Q: What does DFT-r2SCAN give for Ru2ZrEr [Fm-3m]?
A: The calculated density is 10.66 g/cm^3, the energy relative to the most stable decomposition products is 24 meV per atom and the electronic DOS g(E_F) is 0.40 per eV per atom.

Q: What does the DFT code (rVV10) give for SiO2 in the CHA framework with sulfur at 2 bridging sites?
A: The bulk modulus B is 30.3 GPa, the ε_s is 3.14 and the H2O binding energy is 40.0 kJ/mol.

Q: What does DFT-r2SCAN give for Cs3As5O9 [P31m]?
A: The mean atomic volume is 22.7 Å³ per atom.
In experiments on it, the volume is 21.95 Å³/atom (diffraction).

Q: What does r2SCAN+rVV10 give for ScLiCs2Cl6 [R-3m]?
A: The mean atomic volume is 26.8 Å³ per atom.
Experiment gives ScLiCs2Cl6 (R-3m) a volume of 27.66 Å³/atom (diffraction).

Q: What does DFT-r2SCAN give for Mg3Ir8Tl4Sn3 [P4/mmm]?
A: The net spin moment is 0.00 μB/atom.

Q: What does DFT-r2SCAN give for L21 TiFe2Sb?
A: The maximum local moment m_max is 1.72 μB, the magnetic polarization J is 0.00 T and the magnitude of the spin polarization at the Fermi level is 0.0 %.

Q: What does r2SCAN+rVV10 give for KAs2F7 [P2_1/c]?
A: The depth of the hole polaron level is 4.67 eV and the STH binding energy is 2.19 eV.

Task: estimate the r2SCAN+rVV10 result for ZnBa2AsN(10-1) surface [P2_1/m].
Answer: semilocal IP 2.07 eV and electron affinity χ from a semilocal functional 1.20 eV

Task: estimate the DFT-r2SCAN result for CuTi5Sb2(110) surface [I4/mcm].
Answer: γ_surf 1.62 J m-2

Task: estimate the DD-r2SCANH result for potassium metathiosilicate [C2/m].
Answer: theoretical bandgap 5.10 eV

Task: estimate the DFT-r2SCAN result for Na3POS3 [R3m].
Answer: mean atomic volume 19.2 Å³ per atom
When Na3POS3 (Cmc21) is measured, the volume is 20.36 Å³/atom (diffraction).

Task: estimate the DFT-r2SCAN result for ScCoSb [F-43m].
Answer: net spin moment 0.00 μB/atom